{"compound": "NaAl(CN2)2", "space_group": "C2/m", "method": "B3LYP", "remark": "without LO-TO splitting", "highest-frequency Γ mode without LO–TO splitting [1/cm]": 2150}
{"compound": "Y3Ge6N11", "space_group": "P4bm", "method": "r²SCANh", "average volume per atom [Å3/atom]": 13.4}
{"compound": "Gd2CoOsB4", "space_group": "P21/m", "method": "r²SCAN", "average volume per atom [Å3/atom]": 12.3}
{"compound": "Sc3ZrC2N2", "space_group": "P4/mmm", "method": "r²SCAN", "heat of formation [eV/atom]": -1.36}
{"compound": "MnFe3O4", "space_group": "P-1", "method": "r²SCAN+U", "density [g/cm³]": 5.69, "energy above the convex hull of competing phases [meV/atom]": 38}
{"compound": "SrY4Ge3Si2O17", "space_group": "P2_1/m", "method": "HSE06", "heat of formation [eV/atom]": -2.92}
{"compound": "Sc6Si10O29", "space_group": "P-1", "method": "r²SCAN", "G-modulus [GPa]": 69, "elastic modulus (E) [GPa]": 177}
{"compound": "Nd2NiPdO5", "space_group": "P4_1", "method": "r²SCAN", "heat of formation [eV/atom]": -2.42}
{"compound": "Ti5SnTe2", "space_group": "I4/mcm", "method": "r²SCAN+rVV10", "heat of formation [eV/atom]": -0.51}
{"compound": "Li3Sc2Al15", "space_group": "R-3m", "method": "r²SCAN", "bulk modulus B [GPa]": 79}
{"compound": "Sn3TeSe2", "space_group": "Pnma", "system": "temperature: 300", "method": "Boltzmann equation in PET-MAD, on a structure that the potential relaxed and DFT didn't", "phonon mean-free-path at a normalised accumulated thermal conductivity of 0.5 at 300 K (Peierls–Boltzmann equation, ML interatomic potential) [nm]": 13.7}
{"compound": "orthorhombic strontium plumbate", "observed": "band gap 1.76 eV (optical)", "method": "HSE06", "calculated lowest direct bandgap [eV]": 1.37}